Experiment gives GaPt3 (P4/mbm) a volume of 14.76 Å³/atom (diffraction). At the PBE level, L12 GaPt₃ in Pm-3m shows a cell volume per atom of 15.3 A^3/atom.
Experiment gives RuTa (Pm-3m) a volume of 16.19 Å³/atom (diffraction). According to PBEsol, B2 RuTa in Pm-3m has a cell volume per atom of 15.5 A^3/atom.
At the PBEsol level, FePtNi6 in P4/mmm shows a cell volume per atom of 11.1 A^3/atom.
According to PBE, Au3In2Sn3 in Pm (-3.6% biaxial strain in the (010) plane) has a cell volume per atom of 24.8 A^3/atom.
According to PET-MAD-S 1.6+D3(BJ) (machine-learned potential), CdMgO₈W₂ in P2 (+3.6% axial strain in the [001] direction) has a cell volume per atom of 11.7 A^3/atom.
According to PBEsol, Co₃Fe₂Ni₃ in P4mm (+1.5% (001) biaxial strain) has a cell volume per atom of 10.7 A^3/atom.
At the PBE level, CoRu₅ in P-3m1 shows a cell volume per atom of 13.4 A^3/atom.
Experimentally, Nb3Sn (Pm-3n) has a volume of 18.42 Å³/atom (diffraction). At the PET-MAD-S 1.6 (machine-learned potential) level, A15 triniobium tin shows a cell volume per atom of 18.8 A^3/atom.